Computed values

At the DFT-r2SCAN level, Al2 Ge1 Mg1 N4 (space group Pmn2_1) shows a shear modulus G of 111 GPa and a Young's modulus of 278 GPa.
At the DFT-r2SCAN level, Au2 Dy5 Sb1 (space group I4/mcm) shows a shear modulus G of 28 GPa and a Young's modulus of 74 GPa.
At the DFT-r2SCAN level, Ba1 Ge1 O9 Si3 (space group P-6c2) shows a shear modulus G of 70 GPa and a Young's modulus of 180 GPa.
According to r²SCAN+rVV10, Al2 Mg2 S3 Te2 (space group P-3m1) has a shear modulus G of 22 GPa and a Young's modulus of 54 GPa.
At the DFT-r2SCAN level, Al4 Fe3 Mn1 (space group I4/mmm) shows a shear modulus G of 57 GPa and a Young's modulus of 148 GPa.
At the r²SCAN+rVV10 level, In7AlAs8 (space group F-43m) shows a shear modulus G of 30 GPa and a Young's modulus of 78 GPa.
At the r²SCAN+rVV10 level, K2(NO2)(NO3) (space group P1) shows a shear modulus G of 7 GPa and a Young's modulus of 18 GPa.
According to r²SCAN+rVV10, Cu1 In3 Sc5 (space group P6_3/mcm) has a shear modulus G of 45 GPa and a Young's modulus of 113 GPa.
According to r²SCAN+rVV10, CuC3N7H4 (space group P-1) has a shear modulus G of 7 GPa and a Young's modulus of 20 GPa.
At the r²SCAN+rVV10 level, ordered Sn0.5Ge0.5S2 (space group I-4) shows a shear modulus G of 13 GPa and a Young's modulus of 32 GPa.
According to DFT-r2SCAN, LuTaGe (space group P4/nmm) has a shear modulus G of 62 GPa and a Young's modulus of 160 GPa.
According to DFT-r2SCAN, Ge6 Hf5 Sc5 (space group Amm2) has a shear modulus G of 74 GPa and a Young's modulus of 184 GPa.
At the DFT-r2SCAN level, Ba3 Rh1 Zn3 (space group C2/m) shows a shear modulus G of 11 GPa and a Young's modulus of 28 GPa.
According to DFT-r2SCAN, Lu2Si2O7 (space group C2/m) has a shear modulus G of 70 GPa and a Young's modulus of 184 GPa. Experimentally, Lu2Si2O7 (C2/m) has a Young's modulus of 198 GPa (beta (type C), ceramic, 300 K, nanoindentation).
According to DFT-r2SCAN, CaPtSi3 (space group I4mm) has a shear modulus G of 50 GPa and a Young's modulus of 130 GPa.
At the DFT-r2SCAN level, Mg2Ni4C (space group Fd-3m) shows a shear modulus G of 33 GPa and a Young's modulus of 92 GPa.
According to DFT-r2SCAN, Cd1 Na2 Te2 (space group Ibam) has a shear modulus G of 8 GPa and a Young's modulus of 22 GPa.
At the DFT-r2SCAN level, C3 N2 Ti8 (space group C2/m) shows a shear modulus G of 117 GPa and a Young's modulus of 288 GPa.
At the DFT-r2SCAN level, Cu2 Mg1 S1 Se3 Si1 (space group Cm) shows a shear modulus G of 28 GPa and a Young's modulus of 73 GPa.
According to DFT-r2SCAN, Ca3Al2N4 (space group P212121) has a shear modulus G of 76 GPa and a Young's modulus of 187 GPa.
At the DFT-r2SCAN level, orthorhombic indium vanadate shows a shear modulus G of 45 GPa and a Young's modulus of 116 GPa.
At the r²SCAN+rVV10 level, Ag6 Hg1 Se6 Si1 (space group Pmn2_1) shows a shear modulus G of 13 GPa and a Young's modulus of 36 GPa.
According to DFT-r2SCAN, SrSiO3 (space group P212121) has a shear modulus G of 38 GPa and a Young's modulus of 94 GPa.
According to r²SCAN+rVV10, Mo1 N4 Zn3 (space group Pmn2_1) has a shear modulus G of 63 GPa and a Young's modulus of 168 GPa.
According to DFT-r2SCAN, Ge1 N1 Ti2 (space group P6_3/mmc) has a shear modulus G of 95 GPa and a Young's modulus of 242 GPa.
At the DFT-r2SCAN level, Bi7 F11 O5 (space group C2) shows a shear modulus G of 31 GPa and a Young's modulus of 81 GPa.
At the DFT-r2SCAN level, Ca3Si2O6(OH)2·2H2O (space group Cc) shows a shear modulus G of 35 GPa and a Young's modulus of 92 GPa.
According to r²SCAN+rVV10, bismuth antimonate (space group Pnna) has a shear modulus G of 49 GPa and a Young's modulus of 130 GPa.
According to DFT-r2SCAN, B2 Gd1 H1 O5 (space group P2_1) has a shear modulus G of 53 GPa and a Young's modulus of 138 GPa.
At the DFT-r2SCAN level, Ba1 Sn1 Zn3 (space group I4mm) shows a shear modulus G of 29 GPa and a Young's modulus of 73 GPa.
According to DFT-r2SCAN, Cu2 Ge1 S2 Se1 (space group Imm2) has a shear modulus G of 34 GPa and a Young's modulus of 89 GPa.
According to DFT-r2SCAN, Li2Ni3Zn4 (space group P-3m1) has a shear modulus G of 42 GPa and a Young's modulus of 113 GPa.